Computed values

[LDA (VWN)] GeInSbSe in P3m1: calculated band gap = 0.17 eV
[HSE06] Cu2CdSnSeTe3 in Cm, +3% uniaxial strain along [010]: calculated band gap = 0.61 eV
[HSE06] sodium gallium hydride (NaGaH4) in Cmcm: calculated band gap = 5.93 eV
[HSE06] zinc metagermanate (ZnGeO3) in Amm2: calculated band gap = 3.35 eV
[TASK] Ir5Rh in P4/mmm: calculated band gap = 0.00 eV
[r²SCAN+D3(BJ)] BiSb3Se6 in Cm: calculated band gap = 0.43 eV
[HSE06] In6AlAs7 in I-4m2: calculated band gap = 0.64 eV
[MS2] Zr3Ga in Pm-3n, on the lattice of Ti3Ga: calculated band gap = 0.00 eV
[r2SCAN] CaSnTe2 in P4/mmm, -1.5% biaxial strain in the (001) plane: calculated band gap = 0.30 eV
[HSE06] copper(I) nitride (Cu3N) in Pm-3m, +3% uniaxial strain along [111], other dimensions held: calculated band gap = 1.03 eV; vs experimental value: unstrained Cu3N (Pm-3m): band gap 1.75 eV
[HSE06] Ta2FeCoCu4 in Cmmm: calculated band gap = 0.00 eV
[DSH] GaAlBP3 in P3m1, +1.5% biaxial strain in the (0001) plane, other dimensions held: calculated band gap = 1.75 eV
[rSCAN] Ga2AlP2As in Imm2, +2% biaxial strain in the (010) plane: calculated band gap = 1.72 eV
[HISS] Nb2Se5 in C2/m: calculated band gap = 0.00 eV
[HSE06] LaTiTaO6 in P-31c, +1% biaxial strain in the (0001) plane: calculated band gap = 5.22 eV
[HSE06] ordered Ga0.25Al0.75N in Amm2, -0.5% biaxial strain in the (001) plane: calculated band gap = 4.39 eV; vs experimental value: Ga0.25Al0.75N (alloy, wurtzite, P63mc): band gap 5.25 eV (film, 300 K, deep-UV photoluminescence)